| compound | space group | expt. | method | remark | result |
|---|---|---|---|---|---|
| TlMnAs3S6 | P31c, No. 159 | - | r2SCAN | - | occupied As 4s band center relative to the valence band maximum -10.74 eV; 4p orbital population per As atom (occupied states) 2.7; 3p orbital population per S atom (occupied states) 4.5; occupied S 3p band center relative to the valence band maximum -3.02 eV |
| Cs2Bi2ZnSe5 | Pnma, No. 62 | - | r2SCAN+rVV10 | - | conduction-band effective mass along c 0.16 m0; electron effective mass along b 0.82 m0; electron m* (∥ a) 23 m0 |
| Zr3Cu2Al | P4/mmm, No. 123 | - | r2SCAN | - | nearest-neighbour Zr–Cu distance 2.77 Å; nearest-neighbour Zr–Al distance 2.97 Å |
| CeNi9Si2 | I4_1/amd, No. 141 | - | r2SCAN | - | shear modulus of elasticity 78.8 GPa; Young's modulus 208 GPa; Poisson ratio 0.32; ρ_calc 8.34 g/cm3; B 193 GPa; universal elastic anisotropy index 0.02 |
| Y3Ga5 | Pnma | - | r2SCAN | - | ⟨V_Bader⟩(Y) 16.7 Å³; ⟨V_Bader⟩(Ga) 23.7 Å³ |
| KTi3Si2O(PO4)6 | P-31c, No. 163 | - | r2SCAN+U | - | 3p orbital population per K atom (occupied states) 6.0; K 3p-band center vs. EF (occupied states) -14.67 eV; 3d orbital population per Ti atom (occupied states) 1.9; Ti 3d-band center vs. EF (occupied states) -6.07 eV; 3p orbital population per Si atom (occupied states) 0.9; Si 3p-band center vs. EF (occupied states) -9.15 eV |
| CoNi2Ir8 | C2/m, No. 12 | - | r2SCAN | - | DOS(EF) (with SOC) 0.97 per eV per atom; cohesive energy Ec including the spin-orbit interaction 5.89 eV atom⁻¹ |
| Pt4CuGa | C2/m, No. 12 | - | r2SCAN | - | heat of formation -0.35 eV atom⁻¹ |
| YMgSi2 | Pnma | - | r2SCAN | - | interband ε2 averaged over 800–2500 nm 31 |
| LaHP2O7·3H2O | Aea2, No. 41 | - | r2SCAN+rVV10 shifted to the HSE06 gap | - | long-wavelength refractive index 1.57; electronic part of the relative permittivity (εel) 2.48; refractive index at a wavelength of 589 nm 1.58; birefringence Δn at long wavelengths 0.025; optical anisotropy Δn (589 nm) 0.027; Abbe no. 76 |
| Y2Ni4Ga3 | Cmce, No. 64 | - | r2SCAN | - | bare Drude plasma energy 3.42 eV; smallest eigenvalue of the unscreened plasma frequency tensor 3.16 eV; lowest plasmon frequency 14.66 eV; localized surface plasmon resonance quality factor −ε1/ε2 at 633 nm 0.23; solar absorptance at zero transmittance 39 %; luminous transmittance of a 10 nm thick film 27 % |
| ZrCo4Sn | F-43m | - | r2SCAN | - | reflectance at a wavelength of 450 nm 55 %; reflectance at a wavelength of 550 nm 60 %; reflectance at a wavelength of 633 nm 64 %; reflectance at a wavelength of 650 nm 65 % |
| Cs3LuV2O8 | P2_1/m, No. 11 | - | r2SCAN | - | 3d orbital population per V atom (occupied states) 3.0; occupied V 3d band center relative to the valence band maximum -2.74 eV; 2p orbital population per O atom (occupied states) 4.9; occupied O 2p band center relative to the valence band maximum -1.67 eV |
| Rb2Hf3OF12 | R-3m, No. 166 | - | r2SCAN shifted to the HSE06 gap | - | ordinary-ray index of refraction at a wavelength of 589 nm 1.57; refractive index along the c axis at 589 nm 1.58 |
| SmRh2Sn4 | Pnma, No. 62 | - | r2SCAN | 4f levels left out | calculated bandgap energy 0.00 eV |
| Mo2IrB2 | P4/mbm | Mo2IrB2 (Pnnm): volume = 11.20 Å³/atom (diffraction) | r2SCAN | - | V/N 11.2 Å³/atom |
| Pd7PtCu4 | P-1, No. 2 | - | r2SCAN | - | resistivity–mean free path product along the worst axis 12.7 ×10⁻¹⁶ Ω m² |
| YAsO | Imm2 | - | HSE06 | - | calculated bandgap energy 0.00 eV |
| C2H6N6O2 | Cc, No. 9 | - | HSE06 | - | calculated bandgap energy 4.09 eV |
| BaSrVS4 | P2_1/m, No. 11 | - | r2SCAN+rVV10 | - | average QTAIM charge of Ba 1.52 e; average QTAIM charge of Sr 1.55 e; average QTAIM charge of V 1.53 e; average QTAIM charge of S -1.15 e |
| NaLiMoO4 | Cmcm, No. 63 | - | HSE06 | - | calculated bandgap energy 5.78 eV |
| Tl2ScInF6 | R-3, No. 148 | - | r2SCAN shifted to the HSE06 gap | - | ordinary-ray index of refraction at a wavelength of 589 nm 1.90; refractive index along the c axis at 589 nm 2.07 |
| Sr2PtTeO6 | C2/m, No. 12 | - | r2SCAN | - | valence-band separation Ev1 − Ev2 0.48 eV |
| V2CuGa | Pmmm, No. 47 | - | r2SCAN | - | plasma energy ħω_p 3.71 eV; root-mean-square Fermi velocity 3.94 ×10⁵ m/s; product of resistivity and mean free path 14.9 ×10⁻¹⁶ Ω m²; smallest intraband plasma frequency 2.97 eV; ħω_p (max) 4.13 eV; ρ0λ along the best axis 12.6 ×10⁻¹⁶ Ω m² |
| K3AgPb2O6 | C2/m, No. 12 | - | r2SCAN | - | valence-band separation Ev1 − Ev2 0.12 eV |
| Ni3Fe2Sb(PO4)6 | R3 | - | r2SCAN+U | - | resistivity–mean free path product along the worst axis 301 ×10⁻¹⁶ Ω m²; transport spin polarization Pt 100 % |
| Sc2InN | R-3m, No. 166 | - | r2SCAN | - | 3d orbital population per Sc atom (occupied states) 1.6; Sc 3d-band center vs. EF (occupied states) -2.37 eV; 5s orbital population per In atom (occupied states) 1.2; In 5s-band center vs. EF (occupied states) -5.27 eV; 5p orbital population per In atom (occupied states) 2.3; In 5p-band center vs. EF (occupied states) -2.31 eV |
| AgSn2Bi | R-3m, No. 166 | - | r2SCAN+rVV10 | - | nearest-neighbour Ag–Sn distance 2.99 Å; nearest-neighbour Sn–Bi distance 3.17 Å |
| C10H4AgN2S8 | Pnnm, No. 58 | - | r2SCAN+rVV10 | - | principal component of the electric field gradient at the silver site -34.8 ×10²¹ V/m²; asymmetry parameter of the electric field gradient at Ag 0.22; principal component of the electric field gradient at the nitrogen site -8.71 ×10²¹ V/m²; asymmetry parameter of the electric field gradient at N 0.07; size of the N NMR quadrupolar coupling CQ 4.31 MHz; highest nuclear quadrupole resonance frequency of nitrogen 3.30 MHz |
| Pd3Ag5 | Cmmm, No. 65 | - | r2SCAN | - | V/N 16.3 Å³/atom |
| Tl4PuO5 | I4/m | - | r2SCAN+U | - | V/N 19.2 Å³/atom |
| ordered BaIn3.5Al0.5 | P-4m2, No. 115 | - | r2SCAN | - | dNN(In–In) 2.84 Å; nearest-neighbour In–Al distance 2.91 Å; nearest-neighbour Ba–In distance 3.78 Å |